At the GGA-PBEsol level, V10Ru in C2/m shows a volume of 12.9 Å³ per atom.
In experiments on C22H8NiO6S12 (P21/c), the volume is 14.38 Å³/atom (290 K, diffraction). At the DFT-LDA level, C22H8NiO6S12 in P21/c shows a volume of 12.9 Å³ per atom.
In experiments on C10H4Br2N4S4 (P21/c) at ambient pressure, the volume is 15.41 Å³/atom (296 K, diffraction). According to r2SCAN+D3(BJ), C10H4Br2N4S4 in P21/c (at p = 2 GPa) has a volume of 13.4 Å³ per atom.
At the r²SCAN level, Ag1 Co1 La2 in P21/m (+0.75% strain applied along the [010] axis) shows a volume of 25.4 Å³ per atom.
According to PET-OMat-S (machine-learned potential), LaSc3As4 in Cmmm has a volume of 23.0 Å³ per atom.
When C3H5N3O8 (Cmc21) is measured, the volume is 10.48 Å³/atom (293 K, diffraction). According to r2SCAN+D3(BJ), C3H5N3O8 in Cmc21 has a volume of 10.0 Å³ per atom.
According to GGA-PBEsol, K3LuH2F4 in C2/m has a volume of 18.7 Å³ per atom.
At the rev-vdW-DF2 level, I3 Lu1 in P63/m shows a volume of 41.4 Å³ per atom.
At the r²SCAN level, C1 Co1 Mg1 Rh2 in P4/mmm shows a volume of 12.4 Å³ per atom.
At the r²SCAN level, Mo1 W6 in C2/m shows a volume of 15.9 Å³ per atom.
According to PET-OMat-S (machine-learned potential), Co1 Cu3 Ti4 in Pmm2 has a volume of 14.1 Å³ per atom.
At the EAM (force field) level, Co6Pd5Ni in Immm (remark: doubtful: it relaxed to a cell whose proportions differ from the given one's by over 8%) shows a volume of 12.9 Å³ per atom.
According to GGA-PBEsol, Nb4 Ta5 in I4/mmm has a volume of 17.6 Å³ per atom.
Experimentally, F6 Li2 Mo1 (P42/mnm) has a volume of 11.21 Å³/atom (diffraction). At the GGA-PBEsol level, F6 Li2 Mo1 in P312 shows a volume of 11.2 Å³ per atom.
According to PET-OMAD-S (machine-learned potential), Ge4 Pt2 Ta3 Zr1 in P1 (P1 ordered phase, 50% dissimilar pairs) has a volume of 16.6 Å³ per atom.
At the GGA-PBEsol level, Ti2PdNiSi4 in Pm shows a volume of 14.0 Å³ per atom.